PBEsol predicts that VHf2TaSi4 [Pmmm] (at 12 GPa) has a V/N of 14.5 Å³/atom.

OFR2 gives CrIr3 [Pm-3m] (+1.5% uniaxial strain along [111]) a V/N of 13.7 Å³/atom.

PBEsol gives La2Rh4FeAs3 [P-4m2] a V/N of 17.7 Å³/atom.

HSE06 gives CrCo2Ir2ZnGa2 [P4mm] (remark: doubtful) a V/N of 13.2 Å³/atom.

EAM (force field) gives WAg [Pm-3m] (at 9 GPa) a V/N of 16.0 Å³/atom.

When La3Co2Sn7 (Cmmm) is measured, the volume is 24.28 Å³/atom (diffraction). SevenNet-l3i5 (machine-learned potential) predicts that La3Co2Sn7 [Cmmm] has a V/N of 25.0 Å³/atom.

PBEsol predicts that Fe3Al [I4/mmm] (-3% biaxial strain in the (001) plane) has a V/N of 11.4 Å³/atom.

In the lab, SrVO3 (Pm-3m) shows a volume of 11.33 Å³/atom (diffraction). CHGNet 0.3.0 (machine-learned potential) gives cubic SrVO3 [Pm-3m] a V/N of 11.9 Å³/atom.

PBEsol predicts that ordered Mo0.5W0.5B2 [R-3m] (R-3m order with 14% unlike pairs) has a V/N of 9.0 Å³/atom.

HSE06+D3 gives Al6Te2Se3S [P3m1] (+1% biaxial strain in the (0001) plane) a V/N of 27.1 Å³/atom.

CHGNet 0.3.0 (machine-learned potential) predicts that ZrGe [Pnma] (-1.5% biaxial strain in the (001) plane) has a V/N of 18.8 Å³/atom.

r2SCAN gives NbVS5 [P4/nmm] a V/N of 25.1 Å³/atom.